Calculations on SnSi5 (I-4m2) (at 4.5 GPa) with r²SCAN (remark: without LO-TO splitting) yield a highest phonon wavenumber at q = 0 (without LO–TO splitting) of 511 cm⁻¹. With GAM, we obtain for RuAl2 (I4/mmm) (remark: without LO-TO splitting) a highest phonon wavenumber at q = 0 (without LO–TO splitting) of 459 cm⁻¹. Calculations on IrAgNiCo (#25) (under uniaxial strain of -0.5% in the [010] direction) with r²SCAN (remark: without LO-TO splitting) yield a highest phonon wavenumber at q = 0 (without LO–TO splitting) of 248 cm⁻¹. With PET-OMat-S (machine-learned potential), we obtain for YScN2 (#25) (remark: without LO-TO splitting) a highest phonon wavenumber at q = 0 (without LO–TO splitting) of 600 cm⁻¹. With SevenNet-0 (machine-learned potential), we obtain for Pt5W (#189) (under uniaxial strain of +3% in the [1-100] direction) (remark: without LO-TO splitting) a highest phonon wavenumber at q = 0 (without LO–TO splitting) of 126 cm⁻¹. Calculations on Ta2Se3 (#11) ((100)-plane biaxial strain: +1.2%) with r²SCAN (remark: without LO-TO splitting) yield a highest phonon wavenumber at q = 0 (without LO–TO splitting) of 277 cm⁻¹. Calculations on SnPbSeS (#25) with PBEsol (remark: without LO-TO splitting) yield a highest phonon wavenumber at q = 0 (without LO–TO splitting) of 201 cm⁻¹. Calculations on Ba4O3 (#215) ((111)-plane biaxial strain: +1.2%) with HSE06 (remark: without LO-TO splitting) yield a highest phonon wavenumber at q = 0 (without LO–TO splitting) of 322 cm⁻¹. Calculations on CoPt2 (Immm) with PET-OMat-S (machine-learned potential) (remark: without LO-TO splitting) yield a highest phonon wavenumber at q = 0 (without LO–TO splitting) of 185 cm⁻¹. With r²SCAN, we obtain for Al2BaTe2Se2 (#30) (remark: without LO-TO splitting) a highest phonon wavenumber at q = 0 (without LO–TO splitting) of 406 cm⁻¹. With MACE-MPA-0 (machine-learned potential), we obtain for TaPdIn (Cmcm) (remark: without LO-TO splitting) a highest phonon wavenumber at q = 0 (without LO–TO splitting) of 164 cm⁻¹. Calculations on Zn2Rh2CaB (#123) with HISS (remark: without LO-TO splitting) yield a highest phonon wavenumber at q = 0 (without LO–TO splitting) of 560 cm⁻¹. With PET-OMat-S (machine-learned potential), we obtain for In2CuAgTe4 (#121) ((001)-plane biaxial strain: -1%) (remark: without LO-TO splitting) a highest phonon wavenumber at q = 0 (without LO–TO splitting) of 168 cm⁻¹. With r²SCAN, we obtain for MnBa2TeO6 (#225) (biaxially strained by +1.5% in the (001) plane, cell otherwise fixed) (remark: not the ground state; without LO-TO splitting) a highest phonon wavenumber at q = 0 (without LO–TO splitting) of 641 cm⁻¹. With PBEsol, we obtain for Zn3Mg2O5 (#8) (at the lattice parameters of Cd2Zn3O5) (remark: without LO-TO splitting) a highest phonon wavenumber at q = 0 (without LO–TO splitting) of 500 cm⁻¹. With GFN1-xTB (tight binding), we obtain for WMo3S8 (P-6m2) (+3.38% shear strain between [1-100] and [0001]) (remark: doubtful: it relaxed to a cell whose proportions differ from the given one's by over 8%; without LO-TO splitting) a highest phonon wavenumber at q = 0 (without LO–TO splitting) of 443 cm⁻¹. With PBEsol, we obtain for 2H-CuAlO2 (P63/mmc) (remark: without LO-TO splitting) a highest phonon wavenumber at q = 0 (without LO–TO splitting) of 835 cm⁻¹. Measurements on CuAlO2 (rhombohedral delafossite, R-3m) find a highest zone-centre phonon of 767.2 cm⁻¹ (Raman spectroscopy). With HSE06+D3(BJ), we obtain for NS2O (#2) (remark: without LO-TO splitting) a highest phonon wavenumber at q = 0 (without LO–TO splitting) of 1252 cm⁻¹. With rVV10, we obtain for Ti3ZrS7Se (#156) (at the lattice parameters of ZrSn3S7Se) (remark: without LO-TO splitting) a highest phonon wavenumber at q = 0 (without LO–TO splitting) of 312 cm⁻¹. With PBEsol, we obtain for Ti2ZnGe3 (Amm2) (-1% biaxial strain in the (100) plane) (remark: without LO-TO splitting) a highest phonon wavenumber at q = 0 (without LO–TO splitting) of 315 cm⁻¹. Calculations on TaSiP (P4/nmm) with HSE06 (remark: without LO-TO splitting) yield a highest phonon wavenumber at q = 0 (without LO–TO splitting) of 473 cm⁻¹. Calculations on KRb2CsH4 (#123) ((001)-plane biaxial strain: -1.5%) with HSE06 (remark: without LO-TO splitting) yield a highest phonon wavenumber at q = 0 (without LO–TO splitting) of 662 cm⁻¹. With HSE06, we obtain for NbTa (#67) (remark: without LO-TO splitting) a highest phonon wavenumber at q = 0 (without LO–TO splitting) of 172 cm⁻¹. With PBEsol, we obtain for In2Au2La (#139) (remark: without LO-TO splitting) a highest phonon wavenumber at q = 0 (without LO–TO splitting) of 158 cm⁻¹.